Simulation summary

r²SCAN run on Cu2LiSe4V (space group No. 111) finished: bulk modulus B = 30 GPa
DD-r²SCANH with spin-orbit coupling run on Li3Rh3SiSn2Zr3 (space group No. 44) finished: DD-r2SCANH minimum direct gap minus fundamental gap = 0.03 eV
r²SCAN, with independent particles run on LiNb2O4 (space group No. 58) finished: film k at 365 nm = 1.01, film RI at 365 nm = 3.06
GGA-PBEsol run on (211) C15 Cr2Zr surface, spin-unpolarized finished: electron work function = 3.8 eV
perturbation theory (r²SCAN) run on PbSn2GeTe4 (space group Cm), temperature: 600, bands: hse06, carriers: holes, doping: 19 finished: AMSET input high-frequency relative permittivity = 34.4
the bands' velocities (r²SCAN, with PBEsol's spin-orbit correction) run on BRe2 (space group No. 194), spin-orbit: if heavy finished: plasma frequency (r2SCAN, with any SOC correction) = 5.83 eV
r²SCAN run on Au5N3V4 (space group No. 187) finished: net spin moment = 0.0 μB per atom
r²SCAN run on Hf3O (space group R-3c) finished: E_f = -1.5 eV per atom
HSE06+D3 run on Bi2O4Sr (space group No. 12) finished: computed energy band gap = 3.7 eV
strained cells' stresses (r²SCAN+rVV10) run on Cd3Se2S (space group Cc) finished: P-wave modulus (AMSET input) = 77 GPa
HSE run on B2Cu2KS6Sc (space group No. 147) finished: computed energy band gap = 2.8 eV
r²SCAN with the coupling to phonons run on Nb3OZr (space group No. 129), spin-orbit: if heavy finished: electronic heat capacity coefficient calculated with r2SCAN, after any correction for spin-orbit interaction = 19.52 mJ/(mol K²)
HSE run on O12Rb2Sb2UW (space group No. 26) finished: computed energy band gap = 3.7 eV
phonons alone in r²SCAN, at 300 K run on CuGeMg2NiP (space group No. 25), spin-orbit: if heavy finished: ρ_ph(300 K) from r2SCAN with any SOC correction = 18.07 μΩ cm, r2SCAN electron mean free path at 300 K, including any spin-orbit correction = 8.2 nm
r²SCAN run on CoScTe (space group F-43m), (111) surface, no spin (remark: may be polar) finished: surface energy σ = 1.4 J/m2
r²SCAN run on MgSiSe3 (space group Cm) finished: mass per unit volume = 3.76 g cm⁻³, E_compound − E_competing phases = 124 meV atom⁻¹, atomization energy per atom = 3.59 eV per atom
an optimally tuned hybrid (PBE-based, with a spin-orbit correction) run on CaFS2Sb (space group No. 29) finished: computed energy difference ΔE_g between the smallest direct and fundamental band gaps using the optimally tuned (OT) hybrid = 0.03 eV
r²SCAN run on (023) N5NaTa3 surface (space group No. 63) finished: electron work function = 3.4 eV
HSE run on scheelite-type O4PbW (space group No. 88) finished: computed smallest valence-to-conduction band separation at the same k-point = 4.54 eV, computed E_g (with SOC) = 4.16 eV; vs observed: band gap = 3.9 eV (scheelite), optical gap = 4.3 eV (exciton peak from polarized reflectivity)
r²SCAN, from the Fermi surface run on GeLiZn2 (space group No. 225) finished: average plasma frequency = 8.07 eV
HSE run on GaAl2N3 (space group P63mc) finished: E_f = -1.2 eV per atom
HSE run on Au2CdS4Sn (space group No. 15), temperature: 300 finished: c-axis lattice thermal conductivity at 300 K from the Boltzmann transport equation with HSE06 = 2.54 W m⁻¹ K⁻¹
r²SCAN run on HO3Sc4 (space group No. 221) finished: largest local moment = 0.15 Bohr magnetons, net magnetization = 0.15 T, magnitude of the spin polarisation of the Fermi-level density of states = 28 %, energy by which FM order is favored over the best competing order = 10 meV per magnetic atom
r²SCAN run on (10-11) BaBi2Mg4Sn surface (space group No. 166) finished: surface energy σ = 0.6 J/m2